First-principles data

ordered Mg0.5Zn0.5S in P-4m2, No. 115, -1% biaxial strain in the (001) plane; OFR2; computed energy band gap: 2.8 eV
PtRh2Ir in I-4m2, No. 119; TPSS; computed energy band gap: 0.0 eV
V3ScO6 in R3, No. 146; OFR2; density of states within about 0.4 eV of the Fermi energy: 0.508 states/eV per atom; electron spin polarization in an energy window around E_F: 98.12 %; largest on-site spin moment: 1.877 μB
Sr2SCl2 in P-3m1, No. 164, on the lattice of Ca2SCl2; HSE06+BSE; binding energy E_b of the lowest-energy direct exciton: 0.857 eV; excitation energy of the lowest-lying bright excitonic state: 4.041 eV; refractive index at 589 nm including excitonic effects: 2.038
Mg3Nb2O8 in C2/m, -3% uniaxial strain along [001]; DFT-PBEsol; strain energy per atom: 4.673 meV per atom; uniaxial stress σ (positive in tension): -4.182 GPa
NiSnSb in Pmn21; r²SCAN+rVV10; E_form: -0.2 eV atom⁻¹
PbCs2I4 in C2/m, No. 12; DFT-r2SCAN; m_e*: 0.57 m₀
GaAgPdPt in P4mm, No. 99; DFT (LDA); density of states within about 0.2 eV of the Fermi energy: 0.258 states/eV per atom; mean Fermi velocity ⟨v_F⟩: 9.388 10⁵ m/s
Al2La6O in Fm-3m, No. 225, -0.75% uniaxial strain along [110]; MACE-MPA-0 (machine-learned potential); minimum optical phonon frequency ω_min at the Γ point (imaginary modes negative): 18.30 cm⁻¹
Mg2CaI6 in C2/m; HSE06+D3; computed energy band gap: 4.6 eV
Sb6WO12 in R-3, No. 148; DFT-r2SCAN (remark: doubtful: two programs disagree under PBEsol); unit-cell edge length a: 10.84 Å; c-axis lattice parameter: 9.273 Å
CoSrSi in P4/nmm, No. 129; DFT (LDA); E_form: -0.6 eV atom⁻¹
Ti4WCu3 in P4/mmm; DFT-PBEsol (remark: without LO-TO splitting); highest optical phonon frequency at Γ: 285 cm⁻¹
AlCa3AsO3 in P6_3/mmc, No. 194; r²SCAN+D4; reciprocal of the direction-averaged inverse hole effective mass: 0.602 m₀
Al3InNSb3 in R3m, No. 160; MS0; average volume per atom: 26 Å^3/atom
Heusler Fe2MnSi; DFT (LDA); density of states within about 0.2 eV of the Fermi energy: 1.035 states/eV per atom; mean Fermi velocity ⟨v_F⟩: 1.333 10⁵ m/s; electron spin polarization in an energy window around E_F: 95.37 %; largest on-site spin moment: 2.274 μB
ordered Mg0.2Zn0.8S0.2Se0.8 in I-4m2, No. 119; SevenNet-l3i5 (machine-learned potential); average volume per atom: 24 Å^3/atom
GeS2 in I-42d, No. 122, +2.4% uniaxial strain along [110]; DFT-HSE06; computed minimum direct energy gap: 3.980 eV; strain energy per atom: 0.945 meV per atom; uniaxial stress σ (positive in tension): 0.560 GPa
rock-salt VC in Fm-3m, No. 225; DFT-r2SCAN; density of states within about 0.4 eV of the Fermi energy: 0.542 states/eV per atom; highest Γ-point phonon frequency of the simulation cell: 647.4 cm⁻¹
CdAsO2Cl in P2_1/m, No. 11; DFT-HSE06; computed energy band gap: 3.8 eV
L12 Ni3Ge in Pm-3m, -1.5% biaxial strain in the (111) plane; DFT (LDA); mean Fermi velocity ⟨v_F⟩: 1.528 10⁵ m/s; strain energy per atom: 6.962 meV per atom; average in-plane stress (tensile positive): -7.768 GPa
Al4Pt4V3Ta in P-43m, No. 215; DFT-r2SCAN (remark: doubtful: the gap is so narrow that the bands may be inverted); m_e*: 0.19 m₀
NiSbO2 in C2221, +2% uniaxial strain along [100]; DFT-r2SCAN; unit-cell edge length a: 5.275 Å; length of lattice vector b: 8.541 Å; c-axis lattice parameter: 4.872 Å; density: 6.429 g cm⁻³; mean nearest-neighbor separation: 2.018 Å; shortest O–neighbor distance in the first coordination shell: 2.016 Å
CuAuScMg in F-43m, No. 216; BEEF-vdW; computed energy band gap: 0.0 eV
Ni4Mn4Fe in I4/mmm, No. 139; BLYP (remark: not the ground state; doubtful); density of states within about 0.4 eV of the Fermi energy: 1.272 states/eV per atom; electron spin polarization in an energy window around E_F: 6.81 %; largest on-site spin moment: 1.909 μB
stibnite Sb2S3 in Pnma, No. 62, +4.5% biaxial strain in the (001) plane, other dimensions held; DFT (LDA); strain energy per atom: 23.73 meV per atom; average in-plane stress (tensile positive): 3.304 GPa
NiTaGe in Pnma, No. 62; DFT-r2SCAN; elastic Debye temperature θ_D: 357.1 K
Cu2MgSiTe4 in I-42m, No. 121; PET-OMAD-S (machine-learned potential); average volume per atom: 27 Å^3/atom
hexagonal Ni3N, +2.4% biaxial strain in the (10-10) plane; DFT-HSE06; density of states within about 0.2 eV of the Fermi energy: 0.357 states/eV per atom; strain energy per atom: 10.28 meV per atom; average in-plane stress (tensile positive): 6.861 GPa
SrS4 in P2/m, No. 10; MACE-MPA-0 (machine-learned potential) (remark: doubtful; without LO-TO splitting); highest optical phonon frequency at Γ: 468 cm⁻¹
CsCuO in Cmcm; WC; average volume per atom: 25 Å^3/atom [expt.: volume 25.60 Å³/atom (diffraction)]
Gd6TeO12 in R-3, No. 148; DFT-HSE06 (remark: without LO-TO splitting); highest optical phonon frequency at Γ: 706 cm⁻¹